Simulation summary

LaCuO3 in R-3c / r²SCAN+U / atomic volume: 11.5 A^3/atom; vs experimental value: volume = 11.54 Å³/atom (diffraction)
germanium disulfide in I4_1/a / HSE / atomic volume: 46.2 A^3/atom; vs experimental value: GeS2 (I-42d): volume = 22.88 Å³/atom (diffraction)
niobium molybdenum carbide Nb10Mo2C11 in Cm / r²SCAN / atomic volume: 11.5 A^3/atom
Ti11H4 in R-3m, no spin / r²SCAN / atomic volume: 13.3 A^3/atom
Hf2TaC2N in P6_3/mmc / r²SCAN / atomic volume: 11.7 A^3/atom
calcium niobium oxide CaNb3O6 in P6_322 / r²SCAN / atomic volume: 13.4 A^3/atom
intermetallic Ti7Al13 in P4/mmm / r²SCAN / atomic volume: 15.8 A^3/atom
yttrium gallium iodide YGaI in P-3m1 / r²SCAN+D4 / atomic volume: 28.9 A^3/atom
lead iridium oxide Pb10Ir6O27 in R3m / r²SCAN / atomic volume: 13.4 A^3/atom
SnV4O12 in C2 / r²SCAN / atomic volume: 14.8 A^3/atom
lanthanum borate in C2/c / r²SCAN+rVV10 / atomic volume: 12.5 A^3/atom; vs experimental value: LaBO3 (Pnma): volume = 12.39 Å³/atom (296 K, diffraction)
intermetallic TiPt2Zn in Pmmn / r²SCAN / atomic volume: 14.7 A^3/atom